Calculated properties

With PBEsol, we obtain for CsRbK2Sr4Bi4 (I4mm) an atomic volume of 46.1 Å^3/atom. With r²SCAN, we obtain for BiS2 (C2/c) an atomic volume of 25.3 Å^3/atom. With r²SCAN, we obtain for IrNiCu2 (C2/m) (+2% biaxial strain in the (100) plane) an atomic volume of 12.3 Å^3/atom. With PET-OMat-S (machine-learned potential), we obtain for MnCo5Tl6 (Cmmm) an atomic volume of 16.6 Å^3/atom. With r²SCAN, we obtain for Ni2In3 (P-3m1) (-0.75% axial strain in the [11-20] direction) an atomic volume of 17.6 Å^3/atom. When unstrained Ni2In3 (P-3m1) is measured, the volume is 17.65 Å³/atom (diffraction). Calculations on TiPdAu (I4mm) (-2% axial strain in the [110] direction) with SOGGA yield an atomic volume of 15.3 Å^3/atom. With HSE06+D3, we obtain for CI4 (I-42m) an atomic volume of 40.7 Å^3/atom. With PET-OMAD-S (machine-learned potential), we obtain for Pb2Zn2SSe3 (P3m1) an atomic volume of 28.0 Å^3/atom. With LDA, we obtain for B1 YN an atomic volume of 14.0 Å^3/atom. Experimentally, YN (Fm-3m) has a volume of 14.65 Å³/atom (diffraction). With r²SCAN, we obtain for MnNiN2 (I-42d) an atomic volume of 9.7 Å^3/atom. Calculations on HfTa2C (Cmmm) with r²SCAN yield an atomic volume of 16.0 Å^3/atom. With HSE06, we obtain for Zn2SiS4 (I-42d) an atomic volume of 20.4 Å^3/atom.